Computed values

Calculations on MgCd2HgS4 in P1 (P1 order with 67% unlike pairs) with GGA-PBEsol yield a volume per atom of 24.4 Å³/atom.
Calculations on orthorhombic Sr4AuInN2 in Amm2 (+1.2% uniaxial strain along [100]) with GGA-PBEsol yield a volume per atom of 24.3 Å³/atom.
Calculations on MgCoO2 in P3m1 with SevenNet-0 (machine-learned potential) yield a volume per atom of 12.3 Å³/atom.
Calculations on rock-salt AgCl in Fm-3m (+1.5% uniaxial strain along [110]) with PBEsol+D3 yield a volume per atom of 19.6 Å³/atom. As measured, unstrained AgCl (Fm-3m) has a volume of 21.33 Å³/atom (diffraction).
With SevenNet-l3i5 (machine-learned potential), we obtain for Ga2AsSb in R3m a volume per atom of 26.4 Å³/atom.
With PET-MAD-S 1.6 (machine-learned potential), we obtain for orthorhombic CoSb2 in Pnnm (-1% uniaxial strain along [010]) a volume per atom of 20.1 Å³/atom.
Calculations on A15 Nb3Si in Pm-3n with GGA-PBE yield a volume per atom of 16.7 Å³/atom. Experimentally, Nb3Si (Pm-3m) has a volume of 18.79 Å³/atom (diffraction).
Calculations on trigonal LiMo3S6 in P-3m1 (at 1.5 GPa) with PBE+D3(BJ) yield a volume per atom of 15.5 Å³/atom.